With DFT-PBE, we obtain for ordered CoGe0.25Si0.75 (space group Pm, #6) (16 GPa) a V/N of 11.1 Å³ per atom. Calculations on AgInTe2 (space group I-42d) with DFT-PBE yield a V/N of 35.0 Å³ per atom. Experimentally, it has a volume of 33.02 Å³/atom (diffraction). With DFT-PBE, we obtain for disodium selenide (space group P63/mmc, #194) (0.5 GPa) a V/N of 22.9 Å³ per atom. Measurements on Na2Se (Fm-3m) at ambient pressure find a volume of 26.31 Å³/atom (diffraction). With MACE-MPA-0 (machine-learned potential), we obtain for Y2C2N4O (space group C2/c, #15) a V/N of 12.6 Å³ per atom. Calculations on YMn2Ge2C (space group P4/mmm, #123) (alternating spin-up and spin-down (110) planes) with DFT-PBE yield a V/N of 14.1 Å³ per atom. With SevenNet-l3i5 (machine-learned potential), we obtain for MgN2O6 (space group Pa-3, #205) a V/N of 12.6 Å³ per atom. Calculations on RbPbCl3 (space group Pm-3m) (at 2 GPa) with DFT-PBE yield a V/N of 34.9 Å³ per atom. With PET-OMat-S (machine-learned potential), we obtain for InGaO3 (space group R-3, #148) (-4.5% axial strain in the [11-20] direction) a V/N of 11.5 Å³ per atom. Experiment gives unstrained InGaO3 (P63/mmc) a volume of 11.42 Å³/atom (diffraction).